Calculated properties

monoclinic PbSnGe2P2As2 (space group Cm, #8), 1 + 1 superlattice; revPBE+D3(BJ); density of states within about 0.4 eV of the Fermi level 0.309 states/eV per atom
monoclinic PdPt3Si4 (space group Pm, #6); AM05; density of states within about 0.4 eV of the Fermi level 0.243 states/eV per atom
orthorhombic HfTi2SiS8 (space group Pmmm, #47), 1 + 1 superlattice; PBE; density of states within about 0.4 eV of the Fermi level 0.185 states/eV per atom
trigonal WNbS3Te (space group P3m1, #156), 1 + 1 superlattice; r²SCAN (remark: doubtful); density of states within about 0.4 eV of the Fermi level 0.499 states/eV per atom
orthorhombic WNbGe2Si2 (space group Cmmm, #65); SCAN; density of states within about 0.4 eV of the Fermi level 0.271 states/eV per atom
IrNi3 (space group R-3m); r2SCAN+rVV10; density of states within about 0.4 eV of the Fermi level 1.159 states/eV per atom; spin polarisation near the Fermi level -55.94 %; largest spin moment on one atom 0.923 μB
orthorhombic InCu2Sb (space group Pmn21, #31); LDA; density of states within about 0.4 eV of the Fermi level 0.320 states/eV per atom
3C-elemental silver; PW91 (remark: doubtful); density of states within about 0.4 eV of the Fermi level 0.272 states/eV per atom
hexagonal close-packed niobium metal; r²SCAN; density of states within about 0.4 eV of the Fermi level 1.305 states/eV per atom
tetragonal AlCo2Ti (space group P4/mmm, #123); PBEsol; density of states within about 0.4 eV of the Fermi level 0.633 states/eV per atom; spin polarisation near the Fermi level 25.66 %; largest spin moment on one atom 0.456 μB; vs measured: AlCo2Ti (Fm-3m): ordered moment = 0.35 μB (for Co)
L10 AgPd (space group P4/mmm), 1 + 1 superlattice; PBE; density of states within about 0.4 eV of the Fermi level 0.544 states/eV per atom; Drude plasma energy (mean over directions) 6.562 eV; Drude plasma energy (in the basal plane) 6.757 eV; Drude plasma energy (along c) 6.154 eV; resistivity times mean free path, ρλ (mean over directions) 9.747 10⁻¹⁶ Ω m²; resistivity times mean free path, ρλ (in the basal plane) 8.764 10⁻¹⁶ Ω m²
NbSSe (space group R3m); PBE; density of states within about 0.4 eV of the Fermi level 0.692 states/eV per atom
ε-dititanium nitride (space group P42/mnm, #136); PBEsol; density of states within about 0.4 eV of the Fermi level 0.524 states/eV per atom
MoWGe2Si2 (space group C2/m), 2 + 2 superlattice; r²SCAN; density of states within about 0.4 eV of the Fermi level 0.136 states/eV per atom
tetragonal Sn2Cu2AuAg (space group I4mm, #107), 1 + 1 superlattice; LAK; density of states within about 0.4 eV of the Fermi level 0.318 states/eV per atom
ZrTaMo (space group Cmme), 2 + 2 superlattice; PBE; density of states within about 0.4 eV of the Fermi level 1.121 states/eV per atom